Computed values

tetragonal AuI in P42/ncm, +4.5% biaxial strain parallel to (001), zero out-of-plane strain by PBE+D3(BJ) → average nearest-neighbor distance ⟨dNN⟩ 2.623 Å, minimum first-shell coordination distance d_min of Au 2.623 Å, distance from gold to the furthest atom in its first coordination sphere 2.623 Å
SiGe in Pmma by DFT-PBEsol → lowest zone-centre optic mode frequency (negative when imaginary) 92.45 1/cm
tetragonal ordered Mg0.5Cd0.25Zn0.25O in P4mm, -0.8% uniaxial deformation along [110] by DFT-PBEsol (remark: without LO-TO splitting) → top zone-centre optical mode 564 1/cm
monoclinic Sc2GeHfO7 in Cm by DFT-PBE → atomic volume 13.9 Å³ per atom
tetragonal MgBr2 in P42/mnm by GW (G₀W₀@PBE) → theoretical Eg^dir 5.330 eV [measured: MgBr2 (P-3m1): band gap = 8.2 eV]
hexagonal TaMo3S8 in P-6m2 by GFN1-xTB (tight binding) → elastic stiffness constant C33 86.58 GPa, elastic stiffness constant C44 6.51 GPa, Poisson's ratio (Voigt–Reuss–Hill average) 0.312
hexagonal NbAl5 in P6322, -1.6% uniaxial deformation along [0001] by DFT-PBE → mean transverse normal strain 0.613 %
rhombohedral Al4C2Ge in R3m by DFT-PBE → lattice constant a 3.230 Å, cell length c 33.92 Å, density 3.325 g/cm^3, average nearest-neighbor distance ⟨dNN⟩ 2.139 Å, minimum first-shell coordination distance d_min of C 1.892 Å, distance from carbon to the furthest atom in its first coordination sphere 2.139 Å
bcc Fe, (001) in-plane biaxial strain of +2% by DFT-PBE → electronic density of states near the Fermi level (within about 0.2 eV) 0.993 states/eV per atom, average electron speed at the Fermi level 3.812 10⁵ m/s, spin polarization around the Fermi energy 42.37 %, highest spin moment of any atom 2.229 μB, average in-plane stress (σxx + σyy)/2 (tensile > 0) 5.221 GPa [measured: unstrained Fe (Im-3m): ordered moment = 2.2 μB (for Fe, by neutron scattering)]
tetragonal GaBSb2 in P-4m2 by DFT-PBEsol → lowest zone-centre optic mode frequency (negative when imaginary) 59.27 1/cm
ScAlN2 in R-3m by DFT (LDA) (remark: without LO-TO splitting) → top zone-centre optical mode 697 1/cm
GaSe, freestanding sheet by DFT-PBEsol → EA 3.78 eV